DFT results

We ran DFT (LDA) on LiNi2Ge (lithium nickel germanide) [Fm-3m] (in the LiNi2Sn lattice) and found that its density of states within about 0.2 eV of the Fermi energy is 0.736 states/eV per atom, its ⟨vF⟩ is 4.223 10⁵ m/s and its largest on-site spin moment is 0.000 μ_B.

We ran DFT (LDA) on titanium [Fm-3m] (at a pressure of 12 GPa) and found that its density of states within about 0.2 eV of the Fermi energy is 1.484 states/eV per atom, its ⟨vF⟩ is 4.030 10⁵ m/s, its direction-averaged Drude plasma frequency is 6.750 eV and its product of resistivity and electron mean free path, averaged over directions is 4.699 10⁻¹⁶ Ω m². Measurements on Ti (P63/mmc) at ambient pressure find a plasma energy of 2.52 eV (Drude fit by eye to infrared optical constants).

We ran DFT (LDA) on bcc vanadium metal (at a pressure of 16 GPa) and found that its density of states within about 0.2 eV of the Fermi energy is 1.556 states/eV per atom, its ⟨vF⟩ is 4.540 10⁵ m/s, its direction-averaged Drude plasma frequency is 9.384 eV and its product of resistivity and electron mean free path, averaged over directions is 3.059 10⁻¹⁶ Ω m². Experimentally, V (Im-3m) at ambient pressure has a plasma energy of 4.92 eV (from infrared Drude fit, optical).

We ran DFT-PBEsol on L12 Ga3Sc and found that its density of states within about 0.2 eV of the Fermi energy is 0.434 states/eV per atom, its VRH shear modulus G is 43.87 GPa, its isotropic Young's modulus in the Voigt–Reuss–Hill (VRH) scheme is 111.9 GPa, its elastic stiffness c11 is 146.7 GPa, its elastic stiffness c12 is 51.19 GPa and its elastic stiffness c44 is 41.46 GPa.

When V3NbN4 (vanadium niobium nitride) [P4/mmm] is calculated with r2SCAN+D3(BJ)-ATM, the density of states within about 0.2 eV of the Fermi energy is 0.763 states/eV per atom.

We ran DFT-PBEsol on CdO [Fm-3m] and found that its density of states within about 0.2 eV of the Fermi energy is 0.046 states/eV per atom, its VRH shear modulus G is 49.11 GPa, its isotropic Young's modulus in the Voigt–Reuss–Hill (VRH) scheme is 132.5 GPa, its elastic stiffness c11 is 218.2 GPa, its elastic stiffness c12 is 110.4 GPa and its elastic stiffness c44 is 46.14 GPa.

We ran WC on D022 niobium trialuminide [I4/mmm] and found that its density of states within about 0.2 eV of the Fermi energy is 0.132 states/eV per atom.

When titanium diphosphide [P6/mmm] is calculated with DFT (r2SCAN), the density of states within about 0.2 eV of the Fermi energy is 0.682 states/eV per atom and the ⟨vF⟩ is 5.611 10⁵ m/s.